Calculations on GdV2O4 (#70) with harmonic phonons (r2SCAN+U, with PBEsol+U's Born charges) yield a lowest optical phonon at Γ (negative if imaginary) by r2SCAN+U of 74 cm⁻¹, a mean phonon frequency by r2SCAN+U of 329 cm⁻¹, a zero-point energy by r2SCAN+U of 61.2 meV per atom, a top of the phonon spectrum by r2SCAN+U of 654 cm⁻¹ and a harmonic heat capacity per volume at 298 K by r2SCAN+U of 2.86 MJ/(m³·K).
Calculations on CoO(OH) (#62) with r2SCAN+U, harmonic yield a lowest optical phonon at Γ (negative if imaginary) by r2SCAN+U of 108 cm⁻¹, a highest phonon at Γ without the LO shift by r2SCAN+U of 1648 cm⁻¹, a lowest phonon among the waves that double the cell (negative if imaginary) by r2SCAN+U of 86 cm⁻¹, a most imaginary phonon (negative, or 0 if there is none) by r2SCAN+U of 0 cm⁻¹, a top of the phonon spectrum by r2SCAN+U of 2072 cm⁻¹ and a mean phonon frequency by r2SCAN+U of 699 cm⁻¹.
Calculations on LiCuO2 (Fd-3m) with harmonic phonons (r2SCAN+U, with PBEsol+U's Born charges) yield a lowest optical phonon at Γ (negative if imaginary) by r2SCAN+U of 189 cm⁻¹, a highest phonon at Γ without the LO shift by r2SCAN+U of 543 cm⁻¹, a lowest phonon among the waves that double the cell (negative if imaginary) by r2SCAN+U of 111 cm⁻¹, a most imaginary phonon (negative, or 0 if there is none) by r2SCAN+U of 0 cm⁻¹, a top of the phonon spectrum by r2SCAN+U of 566 cm⁻¹ and a mean phonon frequency by r2SCAN+U of 361 cm⁻¹.
With r2SCAN+U, harmonic, we obtain for NaCuO2 (#12) a lowest optical phonon at Γ (negative if imaginary) by r2SCAN+U of 163 cm⁻¹, a highest phonon at Γ without the LO shift by r2SCAN+U of 677 cm⁻¹, a lowest phonon among the waves that double the cell (negative if imaginary) by r2SCAN+U of 63 cm⁻¹, a most imaginary phonon (negative, or 0 if there is none) by r2SCAN+U of 0 cm⁻¹, a top of the phonon spectrum by r2SCAN+U of 718 cm⁻¹ and a mean phonon frequency by r2SCAN+U of 344 cm⁻¹.
With harmonic phonons (r2SCAN+U, with PBEsol+U's Born charges), we obtain for Cs4AgNi2AuO8 (#8) a lowest optical phonon at Γ (negative if imaginary) by r2SCAN+U of 34 cm⁻¹, a highest phonon at Γ without the LO shift by r2SCAN+U of 710 cm⁻¹, a lowest phonon among the waves that double the cell (negative if imaginary) by r2SCAN+U of 16 cm⁻¹, a most imaginary phonon (negative, or 0 if there is none) by r2SCAN+U of 0 cm⁻¹, a top of the phonon spectrum by r2SCAN+U of 736 cm⁻¹ and a mean phonon frequency by r2SCAN+U of 279 cm⁻¹.
Calculations on CuAl2O4 (#141) with harmonic phonons (r2SCAN+U, with PBEsol+U's Born charges) yield a lowest optical phonon at Γ (negative if imaginary) by r2SCAN+U of 43 cm⁻¹, a mean phonon frequency by r2SCAN+U of 438 cm⁻¹, a zero-point energy by r2SCAN+U of 81.4 meV per atom, a top of the phonon spectrum by r2SCAN+U of 800 cm⁻¹ and a harmonic heat capacity per volume at 298 K by r2SCAN+U of 3.05 MJ/(m³·K).
With harmonic phonons (r2SCAN+U+rVV10, with PBEsol+U's Born charges), we obtain for CuNi2O3 (C2/m) a lowest optical phonon at Γ (negative if imaginary) by r2SCAN+U of 125 cm⁻¹, a highest phonon at Γ without the LO shift by r2SCAN+U of 571 cm⁻¹, a lowest phonon among the waves that double the cell (negative if imaginary) by r2SCAN+U of 47 cm⁻¹, a most imaginary phonon (negative, or 0 if there is none) by r2SCAN+U of 0 cm⁻¹, a top of the phonon spectrum by r2SCAN+U of 584 cm⁻¹ and a mean phonon frequency by r2SCAN+U of 326 cm⁻¹.
With harmonic phonons (r2SCAN+U, with PBEsol+U's Born charges), we obtain for Li3MoO4 (#7) a lowest optical phonon at Γ (negative if imaginary) by r2SCAN+U of 106 cm⁻¹, a highest phonon at Γ without the LO shift by r2SCAN+U of 845 cm⁻¹, a lowest phonon among the waves that double the cell (negative if imaginary) by r2SCAN+U of 73 cm⁻¹, a most imaginary phonon (negative, or 0 if there is none) by r2SCAN+U of 0 cm⁻¹, a top of the phonon spectrum by r2SCAN+U of 874 cm⁻¹ and a mean phonon frequency by r2SCAN+U of 375 cm⁻¹.
With r2SCAN+U, harmonic, we obtain for Mg3WO6 (#14) a lowest optical phonon at Γ (negative if imaginary) by r2SCAN+U of -67 cm⁻¹, a highest phonon at Γ without the LO shift by r2SCAN+U of 812 cm⁻¹, a lowest phonon among the waves that double the cell (negative if imaginary) by r2SCAN+U of -61 cm⁻¹, a most imaginary phonon (negative, or 0 if there is none) by r2SCAN+U of -67 cm⁻¹ and a top of the phonon spectrum by r2SCAN+U of 822 cm⁻¹.
With harmonic phonons (r2SCAN+U, with PBEsol+U's Born charges), we obtain for Fe2O3 (C2/m) (element: Fe) a lowest optical phonon at Γ (negative if imaginary) by r2SCAN+U of 60 cm⁻¹, a highest phonon at Γ without the LO shift by r2SCAN+U of 749 cm⁻¹, a lowest phonon among the waves that double the cell (negative if imaginary) by r2SCAN+U of 34 cm⁻¹, a most imaginary phonon (negative, or 0 if there is none) by r2SCAN+U of 0 cm⁻¹, a top of the phonon spectrum by r2SCAN+U of 756 cm⁻¹ and a mean phonon frequency by r2SCAN+U of 366 cm⁻¹. Experimentally, Fe2O3 (corundum-type alpha, R-3c) has a highest zone-centre phonon of 614 cm⁻¹ (powder, Raman).
Calculations on Li7V2O6F3 (#12) with harmonic phonons (r2SCAN+U, with PBEsol+U's Born charges) yield a lowest optical phonon at Γ (negative if imaginary) by r2SCAN+U of 80 cm⁻¹, a mean phonon frequency by r2SCAN+U of 372 cm⁻¹, a zero-point energy by r2SCAN+U of 69.1 meV per atom, a top of the phonon spectrum by r2SCAN+U of 790 cm⁻¹ and a harmonic heat capacity per volume at 298 K by r2SCAN+U of 3.76 MJ/(m³·K).
With harmonic phonons (r2SCAN+U, with PBEsol+U's Born charges), we obtain for NpWO6 (R-3) a lowest optical phonon at Γ (negative if imaginary) by r2SCAN+U of 110 cm⁻¹, a highest phonon at Γ without the LO shift by r2SCAN+U of 943 cm⁻¹, a lowest phonon among the waves that double the cell (negative if imaginary) by r2SCAN+U of -254 cm⁻¹, a most imaginary phonon (negative, or 0 if there is none) by r2SCAN+U of -254 cm⁻¹ and a top of the phonon spectrum by r2SCAN+U of 943 cm⁻¹.